Computed values

compound  space group  system  functional  remark  result  lab value
sphalerite (ZnS)  -  -  revPBE+D3  -  theoretical maximum gap around the Fermi energy 2.575 eV; theoretical energy separation between the highest filled and lowest empty states 2.575 eV  band gap 3.54 eV (zincblende, 300 K, direct)
CdH2O2  P-3m1  sheet, 3 layers  rev-vdW-DF2  -  conduction band minimum below the vacuum level 2.70 eV  -
Pt1 S1 Se3 Sn1  Pm, No. 6  nanosheet, 1-layer slab  PBE+D3(BJ)  doubtful  conduction band minimum below the vacuum level 4.55 eV  -
Al2 Ga1 In1 P4  R3m, No. 160  Pb-on-Al substitution (Pb_Al) (site 1 of 2), site fraction 1/8  DFT (PBEsol)  -  substitution energy 2.41 eV  -
ordered ZrSi0.5Ge0.5  P21/m, No. 11  (010) surface plane, d_slab = 7.7 Å  DFT (PBEsol)  -  density of states within about 0.2 eV of the Fermi energy 0.516 states/eV per atom  -
O8 Ti3 Zn2  R-3m, No. 166  (0001) surface plane, d_slab = 14.1 Å  DFT (PBEsol)  -  conduction band minimum below the vacuum level 4.36 eV  -
tetragonal AgInSe2  -  (110) surface plane, d_slab = 4.3 Å  rev-vdW-DF2  doubtful: it includes the strain energy of another functional's geometry  surface energy 0.37 J/m²  -
ordered CdTe0.25Se0.75  P-43m, No. 215  -  vdW-DF-cx  -  E_f -0.43 eV/atom  -
Bi1 I12 Sb3  R3, No. 146  -  PET-OMat-S+D3(BJ) (machine-learned potential)  -  bulk modulus B_0 11 GPa  -
MgZnO2  P3m1  Ga substituting for Zn (site 1 of 2), 1 in 8  DFT (PBE)  -  substitution energy 0.08 eV  -
ordered In0.5Ga0.5Sb  Cm, No. 8  Pb-on-Ga substitution (Pb_Ga) (6-fold site), site fraction 1/8  r2SCAN meta-GGA  -  density of states within about 0.4 eV of the Fermi energy 0.382 states/eV per atom  -
rutile MgF2  -  -  PET-MAD-S 1.6 (machine-learned potential)  -  cell volume per atom 10.8 Å^3/atom  volume 10.88 Å³/atom (diffraction)
AlTaO4  I41md  (110) surface, 4.6 Å film  LAK  doubtful: it includes the strain energy of another functional's geometry  surface energy 1.24 J/m²  -
monoclinic NiWO4  -  -  PBE+U  -  magnetization M 0.33 μB/atom  -
Mo1 Si6 W2  Immm, No. 71  (001) surface plane, d_slab = 9.7 Å  DFT (PBE)  -  theoretical electronic band gap 0.00 eV  -
TiAlO3  R3c  (11-20) surface, 5.0 Å film  DFT (PBEsol)  -  workfunction 3.66 eV  -
Sr2NF  R-3m  -  DFT (PBE)  -  frequency of the lowest Γ-point optical mode (negative values denote imaginary frequencies) 99.01 1/cm  -
Ge2 Pb1 Si1  Pmn21, No. 31  -  DFT (PBE)  -  density of states within about 0.2 eV of the Fermi energy 0.119 states/eV per atom  -
Ba1 Li4 N2  I41/amd, No. 141  -  DFT (PBEsol)  -  cell volume per atom 14.7 Å^3/atom  -
Cr1 Cu1 Se2  R3m, No. 160  (11-20) surface plane, d_slab = 7.4 Å  vdW-DF2  -  density of states within about 0.2 eV of the Fermi energy 0.241 states/eV per atom; spin polarisation of the electronic states near the Fermi level 100 %; largest local magnetic moment (spin contribution) 3.172 μB  -
Ge1 S1 Se3 Sn1  -  nanosheet  DFT (PBEsol)  -  mixing enthalpy ΔH_mix with respect to Sn2SSe3 and Ge2SSe3 in the same 2D structure 14.23 meV per atom  -
InAlN2  P3m1  Zn substituting for Al (site 2 of 2), 1 in 8  SevenNet-l3i5 (machine-learned potential)  -  substitution energy 3.19 eV  -
As1 F1 Mo1  R3m, No. 160  nanosheet, thickness of 2 layers  DFT-LDA  -  theoretical direct band gap 0.931 eV  -
Hf1 O4 Si1  P21, No. 4  -  DFT (PBE)  doubtful: it includes the strain energy of another functional's geometry  E_f -3.02 eV/atom  Hf1 O4 Si1 (I41/amd): formation enthalpy -2050 kJ/mol (powder, 298 K, drop solution calorimetry)